Computed values

* In6WO12 (R-3), (0001)-plane biaxial strain: +1.5%: HSE06@PBE calculated minimum vertical band gap 3.667 eV
* Ga4TeSe3 (P3m1), +1% (0001) biaxial strain, out-of-plane dimension fixed: r²SCAN+rVV10 electron effective mass m* 0.11 m₀
* cubic perovskite PbHfO3: PET-OMAD-S (machine-learned potential) V/N 13.9 A^3/atom [experimental value: PbHfO3 (Pbam): volume 14.10 Å³/atom (100 K, diffraction)]
* MnWSb2 (P-3m1): RPBE total density of states (TDOS) at EF 1.363 states/eV per atom, maximum spin magnetic moment on a single atom 3.116 μ_B
* Hf3GeO8 (P-4m2): r2SCAN meta-GGA ΔEf -3.22 eV/atom
* Ga6AlP7 (R3m), uniaxial [11-20] strain of +3%: DFT (PBE) average Poisson strain -0.660 %
* wurtzite SiGe (P6_3mc): DFT (PBE) calculated minimum vertical band gap 0.515 eV
* Hf3Ti4N7 (R-3m), P = 16 GPa: DFT (PBE) lattice constant a 3.047 angstrom, cell parameter along the c axis 52.07 angstrom, ρ 9.817 g/cc, average nearest-neighbor distance 2.145 angstrom, d_min(Hf–first shell) 2.191 angstrom, longest Hf bond length in the first coordination shell 2.208 angstrom
* Sc2AlN3 (P-3m1), ordered P3m1 structure with 33% unlike-atom pairs: DFT (PBEsol) ρ 4.311 g/cc, average nearest-neighbor distance 2.153 angstrom, lattice constant a 3.075 angstrom, cell parameter along the c axis 14.95 angstrom
* Cd2CuO3 (Immm), (100)-plane biaxial strain: +0.5%: PET-OMAD-S (machine-learned potential) V/N 12.0 A^3/atom
* TaCrMoC3 (P3m1), -2% biaxial strain in the (0001) plane: DFT (PBEsol) electronic DOS in a window of about ±0.2 eV centered on the Fermi energy 0.491 states/eV per atom, spin polarization around the Fermi energy 4.11 %, maximum spin magnetic moment on a single atom 1.550 μ_B
* Mg3ZnO4 (Pm-3m), applied [001]–[110] shear of +1.2%: PBE+D3(BJ) calculated energy gap 2.35 eV